Simulation summary

Y2RuSi2 (P4/mbm)
functional: r2SCAN-L
V/N: 19 Å^3/atom

AlPS₄ (I-4)
functional: GGA-PBEsol
remark: doubtful: two programs disagree under PBEsol
mean phonon thermal conductivity κph at a temperature of 300 K: 5.680 W/(m·K)
κ_lat ⊥ c at 300 K: 5.271 W/(m·K)
c-axis component of the lattice thermal conductivity tensor at 300 K: 6.499 W/(m·K)
κl,avg (300 K, no isotope scattering): 5.719 W/(m·K)

SrPdSb (P-6m2), uniaxial [1-100] strain of +2%
functional: HSE
computed band gap: 0.0 eV

ScLa₂Y (P4/mmm)
functional: HSEsol
density of states N(E) averaged over approximately EF ± 0.2 eV: 0.881 states/eV per atom
Fermi velocity averaged over the Fermi surface: 4.437 10⁵ m/s

ordered Ga₀.₄Al₀.₆P₀.₄Sb₀.₆ (R3m)
functional: PET-OMAD-S (machine-learned potential)
V/N: 25 Å^3/atom

CrCoGe (P6₃/mmc)
functional: HSE
minimum optical phonon frequency ω_min at the Γ point (imaginary modes negative): 81.43 cm⁻¹

SbSeCl (C2/m), +3% biaxial strain in the (100) plane, other dimensions held
functional: rVV10
computed min. direct gap: 1.288 eV

CuAl₅ (P-3m1)
functional: GGA-PBEsol
remark: without LO-TO splitting
ω_max(Γ): 320 cm⁻¹

CuGaSe₂ (P3m1), constrained to the CuInSe₂ lattice
functional: r²SCAN
density of states N(E) averaged over approximately EF ± 0.2 eV: 0.182 states/eV per atom

Bi₃SbSe₂Te₄ (R3m), uniaxial [1-100] strain of -1.5%
functional: GFN1-xTB (tight binding)
V/N: 28 Å^3/atom

ReB₂ (R-3m)
functional: GGA-PBEsol
V/N: 9 Å^3/atom
lab value: ReB2 (P63/mmc): volume 9.08 Å³/atom (diffraction)

SrBiBO₄ (C2/m), constrained to the BaBiBO₄ lattice
functional: HSE
computed min. direct gap: 4.474 eV

ScAg₂Ga (P4/mmm)
functional: DFT-LDA
computed band gap: 0.0 eV

TiGeO4 (I-4m2), -2.4% biaxial strain in the (001) plane
functional: rigid-ion Morse (force field)
energy difference ΔE with respect to the unstrained lattice: 13.69 meV per atom
average in-plane stress (tensile positive): -8.454 GPa

Ta₅Pt₃ (Cmmm)
functional: optB88-vdW
ΔEf: -0.5 eV atom⁻¹

CuAg₃Si₂Se₆ (P1), at p = 1.5 GPa
functional: GGA-PBEsol
minimum optical phonon frequency ω_min at the Γ point (imaginary modes negative): 25.55 cm⁻¹

AgRhSe₂ (R3m)
functional: PET-MAD-S 1.6+D3(BJ) (machine-learned potential)
V/N: 21 Å^3/atom

Ni3In (P63/mmc), +4.5% biaxial strain in the (11-20) plane
functional: HSE
computed band gap: 0.0 eV
lab value: unstrained Ni3In (P63/mmc): band gap 0 eV (a metal, no gap)

Sn₃TaSe₆Te₂ (P2/m)
functional: rVV10
computed band gap: 0.0 eV

Sr3Sc2O5S (P4/mmm), +1.5% biaxial strain in the (001) plane
functional: TASK
computed min. direct gap: 4.660 eV

LiLa₂RuO₆ (C2/m)
functional: HSE
remark: not the ground state
ΔEf: -2.5 eV atom⁻¹

FrAu₃S₂ (P-3m1)
functional: TM
effective mass of electrons: 0.33 m_e

Ti (P6/mmm)
functional: HSE
minimum optical phonon frequency ω_min at the Γ point (imaginary modes negative): 119.1 cm⁻¹

YAgAu2 (P4/mmm), on the lattice of YRhAu2
functional: HSE
density of states N(E) averaged over approximately EF ± 0.2 eV: 0.489 states/eV per atom
Fermi velocity averaged over the Fermi surface: 6.694 10⁵ m/s